Formula & Symmetry & Case & Method & Calculated band gap [eV] & lab value \\
\hline
Ta3Cu2Al3 & P3m1 & - & HISS & 0.00 & - \\
RbKC2 & Pnma & (010) surface, 8.6 Å film & HSE06 & 3.59 & - \\
Sn2SiSeS3 & Cm & - & PBE0 & 2.07 & - \\
K2CN2 & C2/m, no. 12 & (100) facet, 8.1 Å thin film & HISS & 3.17 & - \\
K2PdF4 & C2/m & (110) surface, 10.0 Å film & r2SCAN & 2.42 & - \\
Ba6Pd2Zn & - & thin film exposing the (11-20) face, approximately 8 Å thick, indexed in the unit cell of the ordered structure & vdW-DF3-opt2 & 0.00 & - \\
Sc4FeCo3 & I4/mmm, no. 139 & (100) facet, 10.8 Å thin film & HSE06 & 0.00 & - \\
Ag4Al3 & R3m, no. 160 & (11-20) facet, 4.4 Å thin film & HSE06 & 0.00 & - \\
VW2Si6 & C222 & - & HISS & 0.00 & - \\
MnP-type NiSi & Pnma & (001) surface, 13.8 Å film & HSEsol & 0.00 & bulk NiSi (Pnma): band gap = 0 eV (a metal, no gap) \\
BaMgLaBiO5 & Imm2 & - & CAM-B3LYP & 6.64 & - \\
KTlAu2Te2 & P-3m1, no. 164 & (11-20) facet, 9.3 Å thin film & HSE06 & 2.14 & - \\
LiFePb2O6 & - & thin film exposing the (010) face, ~8 Å thick, indexed on the ordered crystal's axes, outermost Pb replaced by Zr & PBEsol & 0.00 & - \\
CaRh2Al2 & P4/mbm, no. 127 & (100) facet, 11.1 Å thin film & PBEsol & 0.00 & - \\
LiAuC2 & P-6m2, no. 187 & (11-20) facet, 13.1 Å thin film & HISS+SOC & 2.20 & - \\
Al2Te2ClI & P1, no. 1 & - & GW (G0W0@r2SCAN) & 3.70 & - \\